With PET-OMat-S (machine-learned potential), we obtain for α-tungsten monocarbide (biaxially strained by +0.5% in the (0001) plane) a lowest optical phonon at the zone centre (negative if imaginary) of 559.5 cm⁻¹. With PBEsol, we obtain for SnSi5Ge6 [Cm] (+0.5% uniaxial strain along [010]) a volume of 23 Å³ per atom. With PBEsol, we obtain for HfTiMg2O6 [R3, No. 146] a volume of 11 Å³ per atom. With PBE, we obtain for Sc5In2N7 [R-3m] a hole mass (harmonic mean over directions) of 0.407 m_e. With PBE, we obtain for Zn7HgSe4S4 [Pm, No. 6] (biaxially strained by +1% in the (001) plane) a lattice constant a of 6.997 Å, a lattice constant b of 4.032 Å, a lattice constant c of 13.03 Å, a density of 4.979 g/cm³, a mean distance to the nearest neighbour of 2.415 Å and a shortest distance from Se to its first shell of neighbours of 2.474 Å. Calculations on platinum digermanide [I4/mmm, No. 139] with rSCAN (remark: doubtful: it includes the strain energy of another functional's geometry) yield an energy of formation of 0.1 eV per atom. Calculations on Ge2S2TeSe [P3m1] with optB88-vdW yield a volume of 24 Å³ per atom. With HSE06, we obtain for ZnTe [F-43m] (+0.8% biaxial strain in the (001) plane) a calculated band gap of 1.9 eV. As measured, unstrained ZnTe (F-43m) has a band gap of 2.26 eV (298 K). Calculations on NaAgBr2 [R-3m, No. 166] with PBEsol yield an energy of formation of -1.0 eV per atom. Calculations on FeAl3La4O12 [Im-3m, No. 229] (biaxially strained by +1.2% in the (001) plane) with PBE yield a largest spin moment on one atom of 0.894 μB, an energy relative to the unstrained cell of 2.196 meV/atom and a mean in-plane stress, positive in tension of 3.663 GPa. Calculations on SnC2O6 [C222, No. 21] with LDA yield a density of 4.414 g/cm³, a mean distance to the nearest neighbour of 1.438 Å, a lattice constant a of 4.128 Å, a lattice constant b of 8.475 Å, a lattice constant c of 5.134 Å and a mean distance from the C site to its 4 nearest neighbours of 1.379 Å. With PBE, we obtain for ordered Ta0.25Nb0.75O2 [C2/m, No. 12] a shortest distance from O to its first shell of neighbours of 2.017 Å and a longest distance from O to its first shell of neighbours of 2.089 Å. Calculations on B2 iron monoaluminide (biaxially strained by +1% in the (001) plane) with CHGNet 0.3.0 (machine-learned potential) yield an energy relative to the unstrained cell of 1.145 meV/atom and a mean in-plane stress, positive in tension of 1.325 GPa. With MACE-MPA-0 (machine-learned potential), we obtain for L12 Pt3Ti [Pm-3m, No. 221] a volume of 15 Å³ per atom. Measurements on Pt3Ti (Pm-3m) find a volume of 14.80 Å³/atom (diffraction). With r2SCAN, we obtain for In8IrLa2 [P4/mmm, No. 123] (biaxially strained by +3.6% in the (001) plane) a volume of 26 Å³ per atom. In the lab, unstrained In8IrLa2 (P4/mmm) shows a volume of 24.79 Å³/atom (293 K, diffraction). With WC, we obtain for a sheet of WReSSe3 (+3% biaxial strain in its plane) (remark: doubtful) a work function of 4.4 eV. With PBE+D3(BJ), we obtain for TiS2 [P-3m1] (+2.25% uniaxial strain along [11-20]) a mean transverse strain of -0.393 %. With PBE, we obtain for a sheet of MgH2O2 an ionization potential of 4.5 eV. Calculations on ordered Sn0.75Ge0.25O2 [Cm, No. 8] (in the Ti3GeO8 lattice) with PBEsol yield a calculated band gap of 2.5 eV. Calculations on Sc2InAlN4 [I-4m2] (+1.6% biaxial strain in the (100) plane, other dimensions held) with PBE0 yield a calculated band gap of 3.3 eV. With PET-MAD-S 1.6 (machine-learned potential), we obtain for GaAl2InAs3Sb [Cm, No. 8] (Cm ordering, 46% unlike pairs) a volume of 26 Å³ per atom. Calculations on elemental magnesium [Fm-3m, No. 225] with LDA yield an elastic constant C44 of 25.75 GPa, a Poisson's ratio (Hill average) of 0.325, a longitudinal speed of sound in a polycrystal of 5.711 km/s, a transverse speed of sound in a polycrystal of 2.907 km/s and an elastic Debye temperature of 347.1 K. Experimentally, Mg (P63/mmc) has a Poisson's ratio of 0.289 (single crystal, Hill average of measured single-crystal constants), a longitudinal speed of sound of 5.8 km/s and a transverse speed of sound of 3.15 km/s. Experimentally, Mg (hexagonal, P63/mmc) has a Debye temperature of 330 K. Calculations on InAgPCl [P3m1, No. 156] with revPBE yield a lowest optical phonon at the zone centre (negative if imaginary) of 28.99 cm⁻¹. Calculations on Mn3Pt [Pm-3m, No. 221] with WC (remark: not the ground state) yield a density of states within about 0.2 eV of the Fermi level of 1.206 states/eV per atom, a mean Fermi velocity of 3.561 10⁵ m/s, a spin polarisation near the Fermi level of 16.47 % and a largest spin moment on one atom of 0.654 μB. In experiments on it, the ordered moment is 3 μB (cubic, for Mn, 77 K). With PBE, we obtain for MoTaSe4 [P-6m2, No. 187] (remark: doubtful: it includes the strain energy of another functional's geometry) an energy of formation of -0.7 eV per atom. With PET-OMat-S (machine-learned potential), we obtain for Hf2GeNbO8 [Amm2, No. 38] a lowest optical phonon at the zone centre (negative if imaginary) of -76.80 cm⁻¹. With PBEsol, we obtain for ordered Ta0.75Nb0.25C [C2/m, No. 12] (+1.6% [010] uniaxial strain, lateral dimensions fixed) a density of states within about 0.2 eV of the Fermi level of 0.340 states/eV per atom, an energy relative to the unstrained cell of 4.860 meV/atom and a uniaxial stress, positive in tension of 9.643 GPa. Calculations on Ag3KSe2 [C2/m, No. 12] (biaxially strained by +0.8% in the (010) plane) with PBEsol (remark: doubtful) yield a density of states within about 0.4 eV of the Fermi level of 0.057 states/eV per atom. With PET-OMAD-S (machine-learned potential), we obtain for InB2AlN4 [P3m1] an elastic constant C44 of 100.9 GPa. Calculations on Ag2CoGeO4 [P-3m1] (+2% biaxial strain in the (10-10) plane) with PBE+D3(BJ) yield a density of states within about 0.2 eV of the Fermi level of 0.318 states/eV per atom, an energy relative to the unstrained cell of 4.452 meV/atom and a mean in-plane stress, positive in tension of 2.892 GPa. Calculations on SnGe3Si8 [P3m1, No. 156] with MS2 yield a calculated smallest direct gap of 0.738 eV. With MACE-MPA-0 (machine-learned potential), we obtain for HfZr2TiO8 [I-4] a volume of 11 Å³ per atom.